Calculated properties

compound; symmetry; case; functional; remark; result; measured
NiWSe4; P2/c; +1.5% uniaxial strain along [100], other dimensions held; HISS; -; density of states within about 0.4 eV of the Fermi level 0.454 states/eV per atom; -
Mn-Fe-Pt-Pd compound MnFe2PtPd2; #12; -; PBEsol+SOC; -; "density of states within about 0.2 eV of the Fermi level 0.705 states/eV per atom; largest spin moment on one atom 3.594 μB; largest orbital moment on one atom, in size 0.061 μB"; -
Cr2FeCo9N3 (chromium iron cobalt nitride); #164; -; r2SCAN meta-GGA; -; energy of formation 0.0 eV/atom; -
Mn6GaGe (manganese gallium germanide); #123; -; r²SCAN+rVV10; -; volume 13 Å³/atom; -
Fe-Co-Al compound FeCo2Al3; #123; -; DFT-LDA; -; theoretical band gap 0.0 eV; -
Ti3NiS6 (titanium nickel sulfide); #148; under uniaxial strain of -1.5% in the [1-100] direction; r2SCAN meta-GGA; -; "lattice constant a 5.822 Å; lattice constant c 16.99 Å; density 3.908 g/cm³; mean distance to the nearest neighbour 2.380 Å; shortest distance from Ni to its first shell of neighbours 2.360 Å; longest distance from Ni to its first shell of neighbours 2.391 Å"; unstrained Ti3NiS6 (R-3): a = 5.88, c = 16.98 Å (diffraction)
Al2GaN2As; I4mm; -; rMS-RPBEl; -; volume 13 Å³/atom; -
Ti-Ru-Rh-Al compound TiRuRhAl; #216; +1.2% biaxial strain parallel to (110); PET-MAD-S 1.6 (machine-learned potential); -; "energy relative to the unstrained cell 4.410 meV/atom; mean in-plane stress, positive in tension 4.148 GPa"; -
MgHg2S3 (magnesium mercury sulfide); #9; -; r2SCAN meta-GGA; -; mean electron mass 0.14 m_e; -
LaMnSbO6; #149; at 6 GPa; PBEsol+DMFT; -; theoretical band gap 2.4 eV; -
Mo6Co7; R-3m; -; N12; -; "density of states within about 0.4 eV of the Fermi level 1.236 states/eV per atom; spin polarisation near the Fermi level -4.76 %; largest spin moment on one atom 0.851 μB"; -
ordered Ge0.75Sn0.25Se0.5Te0.5; #99; under uniaxial strain of +0.8% in the [110] direction; HSE06 hybrid DFT; -; "theoretical smallest direct gap 0.652 eV; energy relative to the unstrained cell 0.650 meV/atom; uniaxial stress, positive in tension 1.071 GPa"; -
Ba2Cu2BiAs (barium copper bismuth arsenide); #59; -; r2SCAN meta-GGA; -; "density 6.787 g/cm³; mean distance to the nearest neighbour 2.805 Å"; -
Ca3MgZn2N2As2; #6; -; r2SCAN meta-GGA; -; "onset of strong absorption (10 per μm) 2.438 eV; reflectance at 589 nm 30.63 %; refractive index at 589 nm 3.473; extinction coefficient at 589 nm 0.136; refractive index at 193 nm 1.632; extinction coefficient at 193 nm 1.757"; -
Ir-Cu-Al compound IrCu4Al5; #123; -; DFT (PBEsol); -; lowest optical phonon at the zone centre (negative if imaginary) 63.84 cm⁻¹; -
Ti-Ni-Pd compound TiNi2Pd; #123; -; SevenNet-0 (machine-learned potential); doubtful: it relaxed to a cell whose proportions differ from the given one's by over 8%; energy of formation -0.5 eV/atom; -
PbSi6CGe6; #160; -; MACE-MPA-0 (machine-learned potential); -; "shear modulus (Hill average) 31.69 GPa; Young's modulus (Hill average) 82.78 GPa; elastic constant C11 117.8 GPa; elastic constant C12 45.46 GPa; elastic constant C13 47.51 GPa; elastic constant C33 124.4 GPa"; -
Nb-Cr-Ag compound Nb2CrAg; #123; -; r2SCAN meta-GGA; -; volume 16 Å³/atom; -
Lu-Co-Ni compound LuCo2Ni; #123; -; DFT (PBEsol); -; volume 13 Å³/atom; -
LaNiO3; Pm-3m; -; MN15-L; -; density of states within about 0.2 eV of the Fermi level 0.225 states/eV per atom; -
MgZn3Hg2Te6 (magnesium zinc mercury telluride); #5; +1.6% biaxial strain parallel to (001); DFT (PBEsol); -; volume 31 Å³/atom; -
NiW8; I4/mmm; -; EAM (force field); -; "shear modulus (Hill average) 140.3 GPa; Young's modulus (Hill average) 358.7 GPa; elastic constant C11 427.0 GPa; elastic constant C12 186.2 GPa; elastic constant C13 182.9 GPa; elastic constant C33 468.7 GPa"; -
antifluorite rubidium monoxide; -; at 1 GPa; r2SCAN meta-GGA; -; volume 25 Å³/atom; Rb2O (Fm-3m) at ambient pressure: volume = 25.52 Å³/atom (diffraction)
Ti-Pt-Al compound Ti2PtAl3; #65; -; r2SCAN meta-GGA; -; volume 15 Å³/atom; -